Calculated properties

r²SCAN predicts that As1 Bi3 Pb2 Zn2 in C2, No. 5 has an enthalpy of formation of 0.0 eV per atom.

WC predicts that Si in Ia-3 (-0.8% biaxial strain in the (001) plane) has an atomic volume of 18 A^3/atom. When unstrained Si (Ia-3) is measured, the volume is 18.26 Å³/atom (diffraction).

HISS gives Bi1 Ga1 in Fm3̄m, No. 225 a DOS near EF (about ±0.2 eV) of 0.493 states/eV per atom and an avg. Fermi velocity vF of 13.95 10⁵ m/s.

SevenNet-l3i5 (machine-learned potential) gives C1 Ge1 Pb1 Si8 Sn1 in P1, No. 1 a bulk modulus K of 69 GPa.

r²SCAN gives S2 Se1 Sr3 in P3̄m1, No. 164 an enthalpy of formation of -2.4 eV per atom.

GGA-PBEsol predicts that Co3 Nb1 Ru3 Ta1 in P4mm, No. 99 has a lowest zone-center optical phonon frequency (negative if imaginary) of 125.1 cm-1, a phonon-limited basal-plane resistivity at 300 K of 23.63 μΩ cm, an e-ph resistivity at 300 K (I ∥ c) of 33.75 μΩ cm, an electron-phonon coupling strength λ of 0.616 and an electronic mean free path ℓ at 300 K of 4.190 nm.

B3PW91 gives wurtzite CdSe in P6₃mc, No. 186 a theoretical band-gap energy of 1.7 eV. When CdSe (P63mc) is measured, the band gap is 1.8 eV (295 K).

HSE gives Li1 O1 in P4₂/mmc, No. 131 a theoretical band-gap energy of 0.0 eV. Experiment gives Li1 O1 (P63/mmc) an optical gap of 3.0 eV (powder, 295 K, UV/Vis diffuse reflectance).

DFT-LDA predicts that Au1 Cu1 Sr4 in P4/mmm, No. 123 has a DOS near EF (about ±0.2 eV) of 1.028 states/eV per atom.

HISS gives Ni1 Pd1 Sc2 in P4/mmm, No. 123 an atomic volume of 17 A^3/atom.

GGA-PBEsol predicts that Bi2 Ca1 Mg2 in P3̄m1, No. 164 (+1.5% biaxial (0001) strain at constant perpendicular cell length) has a strain energy Es of 3.846 meV/atom and a mean in-plane normal stress in the tension-positive convention of 1.380 GPa.

GFN1-xTB (tight binding) predicts that Cl4 Cu2 Zn1 in I4̄2m, No. 121 has a theoretical lowest direct band-gap energy E_dir of 2.739 eV.

GGA-PBEsol predicts that Ca1 O6 Sn1 Y2 in R3, No. 146 (+1.5% (101̄0) biaxial strain) has a strain energy Es of 3.854 meV/atom and a mean in-plane normal stress in the tension-positive convention of 2.979 GPa.

HSE gives Co1 Ge2 in C2/m, No. 12 (remark: doubtful: it includes the strain energy of another functional's geometry) an energy difference ΔE with respect to the I4/mcm phase of -2.44 meV/atom.

HISS gives VRuCoSi3 in R3m (-2% biaxial strain in the (0001) plane) an atomic volume of 13 A^3/atom.

PET-OMAD-S (machine-learned potential) predicts that C2 Ta2 Ti1 in Immm, No. 71 (remark: without LO-TO splitting) has a top zone-centre optical mode of 684 cm-1.

r²SCAN gives SrTi2N3 in Immm a room-temperature resistivity of 45 μΩ cm.

r²SCAN gives Ru4 Ti1 V3 in P4/mmm, No. 123 (remark: doubtful: the cells may be in different spin or electronic states, so their differences needn't come from the stated change) an enthalpy of formation of -0.4 eV per atom.

TM predicts that Ca1 Te1 in P6₃/mmc, No. 194 has an atomic volume of 32 A^3/atom. When Ca1 Te1 (Fm-3m) is measured, the volume is 31.93 Å³/atom (diffraction).

r²SCAN+D3(BJ)-ATM gives Re1 Se3 Te1 W1 in P3m1, No. 156 an enthalpy of formation of -0.3 eV per atom.

r²SCAN gives Al8 Sr3 Y1 in P3m1, No. 156 a theoretical band-gap energy of 0.0 eV.

vdW-DF-cx gives Al5 As2 N2 Sb1 in R3m, No. 160 (at the lattice parameters of Ga₅N₂As₂Sb) a theoretical band-gap energy of 0.0 eV.

r²SCAN gives K3TlF4 in Pm-3m an enthalpy of formation of -2.6 eV per atom.

r²SCAN predicts that Nb7 Ta2 in C2/m, No. 12 has a unit-cell edge length a of 13.64 angstrom, a lattice parameter b of 4.668 angstrom, a lattice constant c of 5.489 angstrom, a mass density of 10.35 g/cm^3, a mean distance to the closest neighbouring atom of 2.838 angstrom and a β (conventional cell) of 111.8 °.